DFT results

| formula | space group | system | functional | remark | result | lab value |
|---|---|---|---|---|---|---|
| ordered Sc0.5In0.5N | Pmma, No. 51 | - | PBEsol | without LO-TO splitting | highest optical phonon frequency at Γ 588 cm-1 | - |
| Zr5Si | Cmmm, No. 65 | same cell size and shape as Ta5Si | r2SCAN | - | DOS within ~0.2 eV of EF 1.107 states/eV per atom; direction-averaged Drude plasma frequency 4.664 eV; mean ρ0 × λ over crystal directions 8.890 10⁻¹⁶ Ω m² | - |
| MoW2N6 | C222, No. 21 | - | r²SCAN+D3(BJ) | - | calculated energy gap 0.92 eV | - |
| RuCoNiAl3 | P3m1, No. 156 | - | PBEsol | - | basal-plane ρλ 13.00 10⁻¹⁶ Ω m²; ρλ along the c-axis 14.34 10⁻¹⁶ Ω m²; Poisson's ratio νH in the Hill approximation 0.282; aggregate compressional wave velocity VP 6.899 km s⁻¹; transverse elastic wave velocity in the polycrystal 3.804 km s⁻¹; θD^el 550.0 K | - |
| La2Cu3Si | Pmm2, No. 25 | - | r2SCAN | - | ΔEf -0.39 eV atom⁻¹ | - |
| Hf2CO | P4/mmm | - | HSE06 | - | bulk modulus K 250 GPa | - |
| NbMoSi2 | P3m1 | - | HSE12s | - | DOS within ~0.2 eV of EF 0.375 states/eV per atom | - |
| CdIn2PbO6 | R3 | - | SCAN+rVV10 | - | volume per atom 13.2 A^3/atom | - |
| ZrW2AlC2 | P6_3/mmc, No. 194 | - | PBEsol | - | room-temperature resistivity 66.0 μΩ-cm | - |
| ordered AuTe0.5S1.5 | Cc, No. 9 | - | PBEsol | doubtful | ε(0) 21.6 | - |
| Ca3SSe2 | Immm, No. 71 | - | r2SCAN | doubtful | electron effective mass 0.41 m_0 | - |
| Cs2HgGeSe4 | I-42m, No. 121 | - | PBEsol | - | orientationally averaged effective hole mass (harmonic average) 0.611 m_0; arithmetic mean of the Voigt and Reuss shear moduli 8.76 GPa; polycrystalline Young's modulus (Hill) 23.06 GPa; stiffness matrix element C11 33.98 GPa; stiffness matrix element C12 11.86 GPa; stiffness matrix element C13 7.58 GPa | - |
| AlGeP | P3m1, No. 156 | - | PBEsol | - | stiffness matrix element C13 38.87 GPa; stiffness matrix element C33 161.0 GPa; stiffness matrix element C44 40.58 GPa; Poisson's ratio νH in the Hill approximation 0.254; theoretical Vickers hardness (Hv, empirical model) 7.082 GPa; aggregate compressional wave velocity VP 6.475 km s⁻¹ | - |
| Mo3AsP2 | R32, No. 155 | - | PET-OMAD-S (machine-learned potential) | - | arithmetic mean of the Voigt and Reuss shear moduli 104.0 GPa; polycrystalline Young's modulus (Hill) 267.3 GPa; largest normal-mode wavenumber at the simulation cell's Brillouin-zone center 375.7 cm-1; mixing enthalpy with respect to P-6m2 MoP and P-6m2 MoAs 18.88 meV atom⁻¹; Poisson's ratio νH in the Hill approximation 0.285; aggregate compressional wave velocity VP 6.563 km s⁻¹ | - |
| Ca2ThTe2S2 | Cmmm, No. 65 | - | r²SCAN+D3(BJ)-ATM | - | calculated energy gap 1.03 eV | - |
| CdZn5S4Se2 | P3m1 | at 0.5 GPa | r2SCAN | without LO-TO splitting | highest optical phonon frequency at Γ 344 cm-1 | - |
| ScGaAl2N4 | Cmmm, No. 65 | - | TM | - | volume per atom 9.4 A^3/atom | - |
| Fe3Ni2 | C2/m, No. 12 | - | PBEsol | - | volume per atom 10.9 A^3/atom | - |
| SrB2PtO6 | R-3, No. 148 | - | r2SCAN | without LO-TO splitting | highest optical phonon frequency at Γ 1277 cm-1 | - |
| silicon carbide | P4_2/mnm, No. 136 | uniaxial strain ∥ [100]: -1% | PBEsol | - | volume per atom 10.7 A^3/atom | unstrained SiC (R3m): volume = 10.34 Å³/atom (diffraction) |
| Al2BP3 | P3m1, No. 156 | P = 1.5 GPa | PBEsol | - | minimum optical phonon frequency ω_min at the Γ point (imaginary modes negative) 84.93 cm-1; lattice thermal conductivity at room temperature, averaged over x, y and z 32.03 W/(m·K); κph(300 K) perpendicular to the c axis 33.02 W/(m·K); c-axis lattice thermal conductivity at room temperature 30.04 W/(m·K); κl,avg (300 K, no isotope scattering) 32.18 W/(m·K) | - |
| SrTeF6 | Fm-3m, No. 225 | - | SevenNet-0 (machine-learned potential) | - | bulk modulus K 40 GPa | - |
| HfSnS4 | P3m1, No. 156 | uniaxial strain ∥ [1-100]: +3% | r²SCAN+D3(BJ) | - | minimum optical phonon frequency ω_min at the Γ point (imaginary modes negative) 21.32 cm-1 | - |
| dimanganese boride | I4/mcm, No. 140 | - | PBEsol | - | minimum optical phonon frequency ω_min at the Γ point (imaginary modes negative) 243.3 cm-1 | - |